Simulation summary

At the SevenNet-l3i5+D3(BJ) (machine-learned potential) level, CaNa2H2Cl2 (P4/mmm, #123) (remark: without LO-TO splitting) shows an ω_max(Γ) of 1671 cm^-1. According to DFT-PBEsol, GaAl2ScO6 (R3, #146) (remark: without LO-TO splitting) has an ω_max(Γ) of 685 cm^-1. According to DFT (LDA), SnSi5 (I-4m2, #119) (remark: without LO-TO splitting) has an ω_max(Γ) of 487 cm^-1. At the rev-vdW-DF2 level, CdGePBi (R3m, #160) (remark: without LO-TO splitting) shows an ω_max(Γ) of 370 cm^-1. According to SevenNet-0+D3(BJ) (machine-learned potential), Bi3PO7 (P-1) (remark: without LO-TO splitting) has an ω_max(Γ) of 798 cm^-1. According to DFT-PBEsol, copper chromium disulfide (CuCrS2) (R3m, #160) (+3% biaxial strain in the (0001) plane) (remark: without LO-TO splitting) has an ω_max(Γ) of 395 cm^-1. At the PET-OMat-S (machine-learned potential) level, HgPb3S4 (P3m1, #156) (remark: without LO-TO splitting) shows an ω_max(Γ) of 250 cm^-1. According to DFT-r2SCAN, HgTe (P3221) (remark: without LO-TO splitting) has an ω_max(Γ) of 177 cm^-1. Experiment gives HgTe (zinc blende, F-43m) a highest zone-centre phonon of 116 cm⁻¹ (film, 1.5 K, resonant Raman scattering). At the DFT-PBEsol level, HgMgSeTe (R3m, #160) (-1.5% uniaxial strain along [1-100]) (remark: without LO-TO splitting) shows an ω_max(Γ) of 252 cm^-1. According to PET-MAD-S 1.6 (machine-learned potential), a sheet of BN (+3% biaxial strain in its plane) (remark: without LO-TO splitting) has an ω_max(Γ) of 1109 cm^-1. According to PET-OMAD-S (machine-learned potential), a sheet of W2Se3S (remark: without LO-TO splitting) has an ω_max(Γ) of 392 cm^-1. At the DFT-PBEsol level, LaScO3 (P3m1) (remark: without LO-TO splitting) shows an ω_max(Γ) of 576 cm^-1. According to DFT-PBEsol, MnLi2O2 (P-3m1, #164) (+1% uniaxial strain along [0001]) (remark: without LO-TO splitting) has an ω_max(Γ) of 569 cm^-1. At the DFT-PBEsol level, half-Heusler SnInLi (F-43m, #216) (remark: without LO-TO splitting) shows an ω_max(Γ) of 224 cm^-1. At the MACE-MPA-0 (machine-learned potential) level, BiTaP2O10 (Pm, #6) (remark: without LO-TO splitting) shows an ω_max(Γ) of 1189 cm^-1. At the bond-order (force field) level, zinc-blende CdSe (F-43m) (+1% biaxial strain in the (001) plane) (remark: without LO-TO splitting) shows an ω_max(Γ) of 225 cm^-1. In experiments on unstrained CdSe (zincblende, F-43m), the zone-centre TO phonon is 169 cm⁻¹ (300 K).